At the r²SCAN+rVV10 level, gallium(III) antimonide shows a lattice parameter a of 6.104 angstrom. Measurements on GaSb (F-43m) find a = 6.096 Å (zincblende, 298 K).
At the vdW-DF3-opt2 level, half-Heusler MnPtSn [F-43m] shows a lattice parameter a of 6.165 angstrom. As measured, it has a = 6.25 Å (cubic half-Heusler, 300 K, powder XRD).
According to r²SCAN+rVV10, full-Heusler Pd₂HfIn has a lattice parameter a of 6.519 angstrom. Experiment gives it a = 6.534 Å (polycrystal, powder X-ray diffraction).
According to SCAN, CsCl-type HoRh has a lattice parameter a of 3.362 angstrom. Experimentally, it has a = 3.387 Å (CsCl type).
At the B3LYP level, tetragonal dimercury difluoride [I4/mmm, #139] shows a lattice parameter a of 3.925 angstrom and a c-axis length of 10.912 angstrom. Experimentally, it has a = 3.66, c = 10.9 Å (calomel type (D3_1)).
At the B3LYP level, cubic GdIr₂ [Fd3̄m, #227] shows a lattice parameter a of 7.659 angstrom. As measured, GdIr2 (Fd-3m) has a = 7.55 Å (C15 Cu2Mg type).
At the r²SCAN+D3 level, orthorhombic KTA [Pna2₁, #33] shows a lattice parameter a of 13.079 angstrom, a unit-cell edge length b of 6.556 angstrom and a c-axis length of 10.737 angstrom. When KTiO(AsO4) (Pna21) is measured, a = 13.138, b = 6.582, c = 10.787 Å (diffraction, on the paper's own axes).
According to PBE, Bi12SiO20 [I23] has a lattice parameter a of 10.282 angstrom. When Bi12SiO20 (I23) is measured, a = 10.1 Å (cubic, single crystal).
According to HSE06+D3, orthorhombic BaV₂O₅(SeO₃) [Pnma, #62] has a lattice parameter a of 13.845 angstrom, a unit-cell edge length b of 5.324 angstrom and a c-axis length of 8.918 angstrom. Experimentally, it has a = 13.929, b = 5.379, c = 8.985 Å (296 K, diffraction, on the paper's own axes).
According to HSE06+D3, trigonal EuCd₂P₂ [P3̄m1, #164] has a lattice parameter a of 4.270 angstrom and a c-axis length of 7.024 angstrom. Experiment gives it a = 4.324, c = 7.179 Å (powder X-ray diffraction).
According to r2SCAN, orthorhombic CsLu₇Se₁₁ [Cmce, #64] has a lattice parameter a of 15.941 angstrom, a unit-cell edge length b of 13.889 angstrom and a c-axis length of 19.573 angstrom. As measured, CsLu7Se11 (Cmce) has a = 15.849, b = 13.858, c = 19.509 Å (293 K, diffraction, on the paper's own axes).
According to HSE06, defect chalcopyrite CdIn2Te4 [I-4] has a lattice parameter a of 6.374 angstrom and a c-axis length of 12.549 angstrom. As measured, CdIn2Te4 (I-4) has a = 6.205, c = 12.4 Å (thiogallate).
At the optB86b-vdW level, orthorhombic rhodium monogermanide [Pnma, #62] shows a lattice parameter a of 5.686 angstrom, a unit-cell edge length b of 3.309 angstrom and a c-axis length of 6.440 angstrom. In experiments on it, a = 5.704, b = 3.215, c = 6.504 Å (orthorhombic MnP-type, Pnma setting, single crystal X-ray diffraction, on the paper's own axes).
According to PBE0, tetragonal bismuth copper selenium oxide [P4/nmm, #129] has a lattice parameter a of 3.916 angstrom and a c-axis length of 9.006 angstrom. In experiments on it, a = 3.928, c = 8.931 Å (tetragonal layered, LaFeAsO-type, 298 K, powder XRD).
At the HSE06+D3 level, fluorite-type barium difluoride shows a lattice parameter a of 6.149 angstrom. In experiments on it, a = 6.2 Å (cF12).
At the r2SCAN level, InAlP2 [I-42d] shows a lattice parameter a of 5.686 angstrom and a c-axis length of 11.316 angstrom.
At the revPBE level, β-lithium metagallate shows a lattice parameter a of 5.507 angstrom, a unit-cell edge length b of 6.511 angstrom and a c-axis length of 5.140 angstrom. Experiment gives LiGaO2 (Pna21) a = 5.402, b = 6.372, c = 5.007 Å (orthorhombic wurtzite-like, 300 K, Pna21 setting, on the paper's own axes).
At the PBEsol level, orthorhombic Dy₄GaSbS₉ [Aea2, #41] shows a lattice parameter a of 13.343 angstrom, a unit-cell edge length b of 13.609 angstrom and a c-axis length of 13.902 angstrom. As measured, it has a = 13.476, b = 13.81, c = 14.011 Å (293 K, diffraction, on the paper's own axes).
According to r²SCAN+D4, cubic strontium boride [Pm3̄m, #221] has a lattice parameter a of 4.177 angstrom. Experimentally, it has a = 4.198 Å (CaB6 type, 300 K, X-ray diffraction).
According to BLYP, Heusler Ni₂VGa has a lattice parameter a of 5.888 angstrom. In experiments on it, a = 5.806 Å (diffraction).
At the HSE06 level, rock-salt calcium monosulfide shows a lattice parameter a of 5.701 angstrom. Experimentally, it has a = 5.69 Å (cubic).
According to r²SCAN+D3, cubic Laves phase NbCr₂ has a lattice parameter a of 6.884 angstrom. Experiment gives it a = 6.99 Å.
According to rVV10, orthorhombic lithium metagermanate [Cmc2₁, #36] has a lattice parameter a of 9.640 angstrom, a unit-cell edge length b of 5.488 angstrom and a c-axis length of 4.933 angstrom. In experiments on Li2GeO3 (Cmc21), a = 9.634, b = 5.481, c = 4.843 Å (diffraction, on the paper's own axes).
At the HSEsol level, B1 lanthanum mononitride shows a lattice parameter a of 5.254 angstrom. As measured, LaN (Fm-3m) has a = 5.3 Å (NaCl type).